Simulation summary

Formula & Space group & System & observed & Method & Volume [Å³ per atom] \\
\hline
NbTe$_2$ & R3m & - & NbTe2 (C2/m): volume = 26.20 Å³/atom (diffraction) & LDA & 24.7 \\
KSr$_3$Zn$_2$ & P4mm & - & - & optB88-vdW & 38.5 \\
Ca$_3$ZnAg$_2$ & P4/mmm & - & - & PBEsol & 24.0 \\
AlBN$_2$ & R3m & under 3 GPa pressure & - & PBEsol & 8.1 \\
Cs$_3$OI & Pm$\bar{3}$m & - & - & HISS+SOC & 39.9 \\
Li$_2$Al$_2$SeS$_3$ & C2 & - & - & mBEEF & 20.4 \\
V6WO12 & R-3 & - & - & HSEsol & 9.9 \\
In$_4$AsPSb$_2$ & Cm & - & - & BEEF-vdW & 32.7 \\
ScPd$_2$Si$_2$ & I4/mmm & - & - & vdW-DF-C09 & 15.8 \\
SrLaPd$_2$Sb$_2$ & P$\bar{3}$m1 & - & - & r2SCAN & 26.5 \\
GaAlTe3 & Cc & - & - & r2SCAN & 32.5 \\
Mg$_2$AsPS$_6$ & R3 & - & - & HSE06+D3(BJ) & 20.1 \\
PdRhIn$_2$ & Fm$\bar{3}$m & - & - & LDA & 16.2 \\
In$_2$AlGaSSe$_3$ & Cm & - & - & r²SCAN+D3(BJ)-ATM+SOC & 26.3 \\
half-Heusler LiAlSn & F-43m & - & - & LDA & 21.0 \\
hexagonal LiO & P63/mmc & +1.6% biaxial strain in the (0001) plane & unstrained LiO (P63/mmc): volume = 8.47 Å³/atom (diffraction) & PBEsol & 8.2 \\